Computed values

[r2SCAN] Ti3FeRh2Al3 [P-62m]: highest spin moment in any atom-centred sphere = 0.68 μB
[r²SCAN+rVV10] ZrGeF6 [P2/c]: shortest Ge–F distance = 1.91 Å, shortest Zr–F distance = 2.02 Å
[r2SCAN] Sr2AuZn4Sn3 [P-4m2]: partial DOS of Sr 4d states at EF per eV and Sr atom = 0.32, partial DOS of Au 5d states at EF per eV and Au atom = 0.061, partial DOS of Zn 3d states at EF per eV and Zn atom = 0.009, partial DOS of Sn 5s states at EF per eV and Sn atom = 0.020, partial DOS of Sn 5p states at EF per eV and Sn atom = 0.35
[r2SCAN] silver zinc aluminum selenide (AgZn2AlSe4) [I-42m]: slope of Eg versus pressure = 61.8 meV/GPa, calculated slope of Eg versus the natural logarithm of volume = -3.88 eV, calculated volume deformation potential of the minimum direct band gap = -3.88 eV, bulk modulus (K) = 62.8 GPa
[r2SCAN] ZnS polytype 54R: volume per atom = 20 Å^3/atom [experiment: volume = 19.78 Å³/atom (diffraction)]
[r2SCAN] YNb2Co2 [I4/mmm]: wavelength of the reflectance dip = 630 nm, minimum reflectance of the dip = 49 %
[r²SCAN+rVV10] Ni2SbTe [P-3m1], 121Sb Mössbauer spectrum: Sb isomer shift relative to InSb = 0.16 mm/s, Sb quadrupole coupling constant = -5.61 mm/s, Vzz at the Sb nucleus = 12.8 ×10²¹ V/m², quadrupole asymmetry parameter for antimony = 0.00
[r2SCAN] hafnium tantalum vanadium germanide (HfTaV2Ge2) [P4mm]: shortest V–Ge distance = 2.57 Å, minimum V–V interatomic distance = 2.57 Å, shortest Ta–Ge distance = 2.68 Å, shortest Hf–Ge distance = 2.69 Å
[r2SCAN] Ca6Co2Sn7 intermetallic [C2/m]: magnitude of the spin contribution to the cobalt magnetic moment in the presence of SOC = 1.64 μB
[r²SCAN+U] yttrium bismuth iron oxide (YBi2FeO6) [R3]: calculated E_gap = 2.7 eV
[r²SCAN+rVV10] C12H19N3O4 [Pc]: effective mass of holes at 3° to the a-axis = 2.0 m0, m* of holes at 3° from the normal to (001) = 31 m0
[r2SCAN] Tm6Ni2Sn intermetallic [Immm]: minimum Ni–Ni interatomic distance = 2.51 Å, shortest Tm–Ni distance = 2.65 Å, shortest Tm–Sn distance = 3.02 Å
[r²SCAN+rVV10] Ba5Ag2N2 [C2/m]: colour parameter L* = 67, CIE 1976 a* coordinate = 1, CIELAB b* (+ yellow, − blue) = 2, C* value in CIELAB color space = 2
[r²SCAN+U] manganese chromium oxide (Mn3CrO6) [R-3]: energy above the hull (EAH) = 67 meV atom⁻¹, crystal density = 5.06 g/cm³
[r2SCAN] MgPt12In3 [P4/mmm]: R at λ = 450 nm = 61 %, R at λ = 550 nm = 68 %, R at λ = 633 nm = 63 %, R at λ = 650 nm = 62 %
[r2SCAN] MnSn3 intermetallic [P-1]: E_f = 0.1 eV per atom